Simulation summary

[harmonic transition-state theory on r2SCAN+rVV10//rev-vdW-DF2] the reaction Rh(acac)3* → Rh(CH3C(O)CHC(CH2)O)(acac)2* + H* on Rh(111) precovered with 5.1 O per nm², 1.57 nm² cell, acac: acetylacetonate (remark: the same calculation in rev-vdW-DF2 missed its lab check on clean surfaces' barriers; any barrier to entering the layer is left out; the slab's lower magnetic state isn't used; may be too fast, as any rise to the separated fragments isn't counted): log10 of the reactive sticking coefficient at 300 °C, neglecting site blocking by the layer = 0.0
[HSE] one N atom replacing one O atom in amorphous In-Ga-Zn oxide (In:Ga:Zn atomic ratio 1:4:1), O site with Ga, Zn and In neighbors at 1.82, 1.96 and 2.08 Å in the pristine host, Fermi level at the CBM, relative to ½N2 and ½O2 (remark: a learned potential made the glass; not checked against measurements, and a related check on crystals missed; a single hole may be bound too weakly; one site in one model): energy of formation for charge state 0 = 4.54 eV
[r2SCAN+rVV10] one Co atom on defect-free freestanding single-layer 1T-SnS2, at the energy maximum along the penetration reaction coordinate: atom–sheet distance, measured from the sheet's mid-plane = 0.61 Å, Bader charge of Co = 0.17 e, site-projected moment of Co (Hirshfeld scheme) = 1.09 Bohr magnetons, M_tot = 1 Bohr magnetons, shortest cobalt–sulfur distance = 1.96 Å, shortest cobalt–tin distance = 2.40 Å
[HSE06 ΔSCF on r2SCAN+rVV10 geometries] a-HfO2 (6.7 OH/nm²), C atom (bonded to H and 2 C; one of 4 alike) of intact adsorbed benzotriazole, adsorbed at an areal density of 0.84/nm² (remark: not checked against measurements; one small patch, and a learned potential made the glass): core-level C 1s binding-energy shift (relative to C bonded to H and 2 C in gaseous benzotriazole, 1.38 and 1.40 Å from its heavy neighbours) = -0.70 eV
[ωB97M-V//ωB97X-D3(BJ)] reaction WOBr3⁺(g) → WBr3⁺(g) + O(g) (remark: not checked against measurements; a ground state's spin is unsure): ΔE of dissociation at 0 K = 7.04 eV
[LAK on r2SCAN geometries] amorphous Ga2O3, Ga atom (bonded to 6 O; 3.47 Å from the defect) at an O vacancy holding one H (charge -1; as H on metal; the missing O was bonded to 3 Ga; nearest metals Ga at 1.3 Å, Ga at 1.6 Å, Ga at 2.6 Å, Ga at 3.5 Å and Ga at 3.5 Å) (remark: such values missed their lab check; a learned potential made the glass; metals trap two of the electrons, and in HSE06 such forms are almost never as stable as charge +1): ⁷¹Ga QCC (C_Q) = -7.6 MHz
[r2SCAN+rVV10] β-Si3N4(0001) with 6.0 NH2 and 6.0 NH per nm², etch step (*N)2(*NH)Si(NH2) + HCl(g) → (*N)(*NH)SiCl(NH2) + *NH (HCl breaking the Si-N back bond (to *N)), 1.50 nm² cell: bond distance of the new Si–Cl bond in the final state = 2.10 Å, bond distance of the new N–H bond in the final state = 1.01 Å
[GGA-PBEsol] oxygen-deficient Al-doped rutile TiO2 (2 Ti-site Al and 1 O vacancy in 16 f.u.), film orientation: (110), biaxial strain: +1%, space group: Cm, configuration: lowest in energy found, axes: ideal rutile with a ≤ b, conditions: single domain, 0 K, fixed strain (remark: the same calculation in r2SCAN+rVV10 missed its lab check; the rutile cell can't hold a distortion that may lower it; for one orientation of the dopants; the cell is polar, so this may be a frozen ferroelectric's response; undoped rutile TiO2 comes out much too soft): isotropic average of the static dielectric tensor = 123, static dielectric constant εs normal to the film plane = 71.4, static dielectric constant ε0 in the a direction = 110, static relative permittivity along the b axis = 110, static permittivity εc = 148
[ωB97M-V//ωB97X-D3(BJ)] gas-phase abstraction pathway from SnCl4 + H to SnCl3 + HCl (remark: this method missed its lab check on activation energies): Δ‡H at 298 K (doublet PES, referenced to separated reactants) = 32.3 kJ/mol
[r2SCAN+rVV10//rev-vdW-DF2] Ta(CH3OH)(CH3O)N adsorbed on the N-terminated (10-11) surface of ε-TaN (remark: the same calculation in rev-vdW-DF2 missed its lab check): formation energy E_f with respect to solid tantalum and gaseous CH4, H2O, NH3 and H2 = -1.98 eV
[B3LYP-D4/C-PCM] the aqueous cleavage of the Si-O bond of Si(OSi(OH)3)2(OH)-OSi(OH)3 (a cluster model of SiO2) by OH⁻, 3 further explicit waters, etchant at 1 mol/L, associative path (remark: this method missed its lab check): Gibbs free energy increase at 25 °C between the two points that define the ωB97M-V barrier = 75.6 kJ/mol
[r²SCAN] 3C-SiC (F-43m) with Sb on 3.12% of the C sites (1.5×10²¹ cm⁻³), periodic array of neutral dopants, at the undoped r2SCAN lattice (remark: not checked against measurements): average relative lattice constant change expected on relaxing the supercell = 1.133 %, ratio of linear lattice strain to dopant concentration, ε/N = 7.50 Å^3, calculated lattice-strain contribution to the doping-induced band gap change = 0.022 eV
[HSE] an O vacancy with added Cl near the interface of amorphous Al2O3 on amorphous InGaZnO4, 2.4 Å into the amorphous InGaZnO4 from interface 1 (remark: one site in one model): net spin moment of the cell at charge +1 = 0.00 Bohr magnetons, nearest-neighbor distance of the Cl atom, to Ga, charge state +1 = 2.279 Å, IAO-based partial atomic charge on Cl at total charge +1 = -0.25 e
[r2SCAN+rVV10] h-BN (P63/mmc), Mn interstitial defect (remark: a lower state may be missing): m_loc(Mn), q = 0, PAW-sphere projection = 3.07 Bohr magnetons, m_loc(Mn), q = -1, PAW-sphere projection = 2.56 Bohr magnetons
[HSE06 on r2SCAN geometries] amorphous form of InGaZnO4, O atom (bonded to 1 Ga and 2 Zn; to 1 Ga and 3 Zn without the defect; 3.01 Å from the defect) at interstitial H (charge +1; as a hydroxyl; nearest metals Ga at 2.3 Å, Zn at 2.4 Å, Zn at 2.6 Å, In at 2.8 Å and In at 2.8 Å) (remark: such values missed their lab check; a learned potential made the glass; includes a lasting rearrangement of the glass): ¹⁷O quadrupole coupling constant (C_Q) = 5.48 MHz
[DFT-LDA] wurtzite ZnO with Sr on 25% of the cation sites, stress-free, one quasi-random Zn36Sr12O48 cell (remark: the same calculation in r2SCAN+rVV10 missed its lab check): in-plane optical dielectric constant (perpendicular to c) = 4.48, electronic contribution-only relative permittivity ε∞,33, 3 ∥ c = 4.51
[HSE] ζ-Nb2O5, W at the Nb position (remark: spin-orbit coupling matters here, and is left out; less sure for a partly filled d or f shell; a lower state may be missing; a charge may not be stable; the host's gap is unsure): charge-state transition level (0/−1) referenced to the VBM = 4.08 eV, charge-state transition level (0/−1) under the CBM = 0.10 eV
[rev-vdW-DF2//r2SCAN+rVV10] 2×1 reconstruction of the clean Ge(001) surface, reaction Si2H6(g) → Si2H5* + H* (dissociative adsorption; Si2H5 goes to the Sn atom and H to the Ge atom) at neighbouring atoms of two dimers in one row (bare Ge and bare Sn), 2.56 nm² slab cell (remark: not checked against measurements): reactant adsorption energy (negative if bound) = -0.43 eV, ΔE_rxn from the separated reactants to the product = -0.77 eV
[GGA-PBEsol] Pd at the Cu(111)/TiN(111) coincidence interface with Ti-terminated TiN, 1 solute per 0.66 nm², 4:3 surface unit cell match, twist angle 30°, TiN strain -2.4% and -2.4% (remark: not checked against measurements; an idealized interface, with no sites tried inside the TiN): lowest segregation energy, referenced to a substitutional site in bulk Cu (negative values favour segregation) = -0.27 eV
[optB88-vdW//rev-vdW-DF2] bond-breaking step that turns adsorbed ScHCl2 into adsorbed ScCl2 plus hydrogen adatom on Al/Sc-terminated Al3Sc(111) (remark: this method puts whole depositions too far uphill): surface reaction energy ΔE, each adsorbate in its own cell = -0.09 eV
[GGA-PBEsol] Cu (Fm-3m): volume per atom = 11.3 Å^3/atom; vs expt.: volume = 11.79 Å³/atom (293 K, diffraction)
[rev-vdW-DF2] MoO(NH)Cl2* + H* → MoO(NH)Cl* + HCl* on the Mo/N-terminated β-Mo2N(001) surface (remark: this method missed its lab check; the program warned about an electronic state; only an estimate, as no saddle converged): reaction barrier referenced to the separately adsorbed reactants = 2.41 eV
[r2SCAN + Boltzmann transport] Pd2Be (I4/mmm) (remark: this method missed its lab check): electron-phonon resistivity at 373 K along [100] = 3.82 micro-ohm cm, c-axis phonon-limited resistivity at 373 K = 6.25 micro-ohm cm, phonon-limited electrical resistivity at 373 K, averaged over directions = 4.39 micro-ohm cm
[ωB97M-V//r2SCAN+rVV10] C2H4 adsorbed on amorphous SiO2 with 4.1 Si-CH3 per nm², coverage 0.69 per nm², intact (remark: not checked against measurements; one small patch, and a learned potential made the glass; at best metastable, as a reacted form is lower in r2SCAN+rVV10): adsorption energy E_ads (negative = exothermic) = -0.35 eV